stishovite (SiO2) [P42/mnm]
functional: GGA-PBEsol
computed VBM–CBM gap: 5.32 eV
experiment: optical gap = 8.75 eV (single crystal, 290 K, optical absorption threshold)

ordered AlP0.5As0.5 [P-4m2, no. 115], +5.4% shear deformation between [100] and [001]
functional: PBE0
computed VBM–CBM gap: 2.35 eV

TiSn3S7Te [R3m], -0.75% biaxial strain in the (0001) plane
functional: GGA-PBE
remark: doubtful: the gap is so narrow that the bands may be crossed or inverted
computed VBM–CBM gap: 0.08 eV

ordered In0.5Ga0.5P0.5Sb0.5 [Pmm2, no. 25], ε_biax = -0.8% in the (010) plane
functional: GGA-PBEsol
computed VBM–CBM gap: 0.00 eV

Nb2W2S7Se [P3m1], +1.5% uniaxial strain along [1-100]
functional: MS2
computed VBM–CBM gap: 0.00 eV

Ba2SnTiO6 [P4/mmm, no. 123], at 16 GPa
functional: r2SCAN+rVV10
computed VBM–CBM gap: 2.38 eV

ordered Ge0.25Si0.75 [P3m1, no. 156], ε = +1.6% along [0001], all other strain components zero
functional: PBE0@PBE
computed VBM–CBM gap: 1.56 eV

T2-V5B2Si
functional: TPSS
computed VBM–CBM gap: 0.00 eV